{"compound": "t-Te", "system": "substitutional antimony (Sb_{Te}), 1 out of 27", "method": "PBE+D3(BJ)", "remark": "doubtful: the k-mesh, or the interpolation on it, may be too coarse", "length of lattice vector a [angstrom]": 4.424, "unit-cell edge length c [angstrom]": 5.819, "doped-site bond distance d_avg, averaged over the 2 nearest neighbours [angstrom]": 2.908, "ΔV/V (per-atom volumes) [%]": -0.809}
{"compound": "ordered Al0.5Ga0.5As", "space_group": "I-4m2", "system": "tellurium incorporated on the arsenic sublattice (Te_{As}) (next to 2 Al and 2 Ga), 1 out of 16", "method": "PBEsol", "length of lattice vector a [angstrom]": 8.116, "unit-cell edge length c [angstrom]": 11.37, "doped-site bond distance d_avg, averaged over the 4 nearest neighbours [angstrom]": 2.685, "ΔV/V (per-atom volumes) [%]": 1.795}
{"compound": "ordered Hf0.5Ti0.5Si", "space_group": "Pmn2_1", "method": "PBE", "length of lattice vector a [angstrom]": 3.716, "cell parameter along the b axis [angstrom]": 6.716, "unit-cell edge length c [angstrom]": 5.143, "volumetric mass density [g/cc]": 7.311, "mean nearest-neighbour (NN) spacing [angstrom]": 2.534, "shortest interatomic distance d_min [angstrom]": 2.437}
{"compound": "Mo4SSe7", "space_group": "P3m1", "system": "Te substituting for Se (site 4 of 7), 1 in 21", "method": "PBE+D3(BJ)", "length of lattice vector a [angstrom]": 3.269, "unit-cell edge length c [angstrom]": 25.41, "doped-site bond distance d_avg, averaged over the 3 nearest neighbours [angstrom]": 2.697, "ΔV/V (per-atom volumes) [%]": 0.987}
{"compound": "La3ScO6", "space_group": "R3", "system": "hafnium incorporated on the lanthanum sublattice (Hf_{La}) (site 3 of 3), 1 out of 9", "method": "PBEsol", "length of lattice vector a [angstrom]": 5.852, "unit-cell edge length c [angstrom]": 17.08, "doped-site bond distance d_avg, averaged over the 6 nearest neighbours [angstrom]": 2.118, "ΔV/V (per-atom volumes) [%]": -1.581}
{"compound": "MoO3-II", "space_group": "P2_1/m", "system": "fluorine incorporated on the oxygen sublattice (F_{O}) (site 2 of 3), 8.33% F doping", "method": "r2SCAN+rVV10", "length of lattice vector a [angstrom]": 3.717, "cell parameter along the b axis [angstrom]": 3.819, "unit-cell edge length c [angstrom]": 7.170, "doped-site bond distance d_avg, averaged over the 2 nearest neighbours [angstrom]": 2.059, "ΔV/V (per-atom volumes) [%]": -0.545}
{"compound": "TaIrSi", "space_group": "Pnma", "method": "PBEsol", "length of lattice vector a [angstrom]": 6.371, "cell parameter along the b axis [angstrom]": 3.780, "unit-cell edge length c [angstrom]": 7.262, "volumetric mass density [g/cc]": 15.24, "mean nearest-neighbour (NN) spacing [angstrom]": 2.477, "shortest interatomic distance d_min [angstrom]": 2.390, "observed": "a = 6.381, b = 3.787, c = 7.268 Å (diffraction, on the paper's own axes)"}
{"compound": "InAl2As2Sb", "space_group": "Imm2", "system": "lead incorporated on the aluminum sublattice (Pb_{Al}) (next to 4 As), 1 out of 10", "method": "r2SCAN", "length of lattice vector a [angstrom]": 4.248, "cell parameter along the b axis [angstrom]": 4.285, "unit-cell edge length c [angstrom]": 18.09, "doped-site bond distance d_avg, averaged over the 4 nearest neighbours [angstrom]": 2.821, "ΔV/V (per-atom volumes) [%]": 2.964}
{"compound": "TiAs", "space_group": "P6_3/mmc", "system": "phosphorus incorporated on the arsenic sublattice (P_{As}) (site 2 of 2), 1 out of 16", "method": "PBE", "length of lattice vector a [angstrom]": 3.645, "unit-cell edge length c [angstrom]": 12.06, "doped-site bond distance d_avg, averaged over the 6 nearest neighbours [angstrom]": 2.563, "ΔV/V (per-atom volumes) [%]": -0.638}
{"compound": "In3Al2P4As", "space_group": "Cm", "method": "PBEsol", "length of lattice vector a [angstrom]": 13.44, "cell parameter along the b axis [angstrom]": 4.062, "unit-cell edge length c [angstrom]": 9.953}
{"compound": "NbWTe4", "space_group": "P-6m2", "system": "Ta substituting for Nb, 11.1% Ta", "method": "rev-vdW-DF2", "remark": "doubtful: the cells may differ in a second way, such as a distortion that only some of them made, so their differences needn't come from the stated change", "length of lattice vector a [angstrom]": 3.595, "unit-cell edge length c [angstrom]": 13.96, "doped-site bond distance d_avg, averaged over the 6 nearest neighbours [angstrom]": 2.776, "ΔV/V (per-atom volumes) [%]": 0.156}
{"compound": "BiRuO3", "space_group": "R3c", "system": "Pd substituting for Ru, 12.5% Pd", "method": "PBEsol", "length of lattice vector a [angstrom]": 5.741, "unit-cell edge length c [angstrom]": 12.52, "doped-site bond distance d_avg, averaged over the 6 nearest neighbours [angstrom]": 2.137, "ΔV/V (per-atom volumes) [%]": 1.076}